With r2SCAN+D3(BJ), we obtain for CuSe (copper(II) selenide) in Fm-3m, No. 225 an electronic density of states near the Fermi level (within about 0.2 eV) of 0.495 states/eV per atom and an average Fermi velocity of 8.521 10⁵ m/s.
Calculations on CrVP8 in C2, No. 5 with AM05 yield a theoretical energy gap of 0.00 eV.
With LAK, we obtain for Mn2Sb (dimanganese antimonide) in P4/nmm, No. 129 (NM calculation) an electronic density of states near the Fermi level (within about 0.2 eV) of 1.051 states/eV per atom.
Calculations on Pb2ZrTiO6 (PZT 50/50) in P4/mmm, No. 123 with DFT-PBEsol yield a softest optical mode frequency at q = 0 (negative if unstable) of -257.0 cm⁻¹.
With DFT-r2SCAN, we obtain for NiCu2As2O7 in C2/c, No. 15 a net spin moment of 0.00 μB per atom.
With DFT (LDA), we obtain for Sn2Au in Fm-3m, No. 225 a V/N of 24.2 A^3/atom. In the lab, Sn2Au (Pbca) shows a volume of 23.88 Å³/atom (diffraction).
Calculations on 1T-niobium ditelluride in P-3m1, No. 164 with r2SCAN+rVV10 yield a softest optical mode frequency at q = 0 (negative if unstable) of 111.3 cm⁻¹.
Calculations on hexagonal WO3 in P6/mmm with DFT-HSE06 yield a theoretical energy gap of 1.68 eV. Measurements on WO3 (hexagonal, P6/mmm) find a band gap of 2.74 eV (nanostructure, UV-vis diffuse reflectance).